DFT results

When the (0001) facet of hexagonal Sn2 W1 (P6222, hexagonal) (slab thickness = 15.0 Å) is calculated with HSE06, the calculated electronic band gap is 0.0 eV. We ran WC on YLuAl2O6 (R32) and found that its calculated electronic band gap is 5.2 eV. When monoclinic Ge1 N2 O1 Si1 (P21, monoclinic) is calculated with PBEsol, the calculated electronic band gap is 3.8 eV. We ran r2SCAN on an ultrathin sheet of Hf1 Pt2 S6 and found that its calculated electronic band gap is 1.8 eV. When tetragonal ordered Ba0.5Ca0.5ZrO3 (P4/mmm, tetragonal) is calculated with LDA, the calculated electronic band gap is 3.2 eV. When an ultrathin sheet of monoclinic Hf1 S1 Se1 (C2/m, monoclinic) (layer number N = 1) is calculated with HSE06@PBE (remark: doubtful: the k-points may have missed a band edge, or a crossing of bands), the calculated electronic band gap is 1.7 eV. We ran optB86b-vdW on the (110) facet of cubic ZrC (slab thickness = 5.0 Å) and found that its calculated electronic band gap is 0.0 eV. We ran PBEsol on ZnSnSb2 (P-4m2) and found that its calculated electronic band gap is 0.0 eV. In the lab, ZnSnSb2 (I-42d) shows a band gap of 0.4 eV.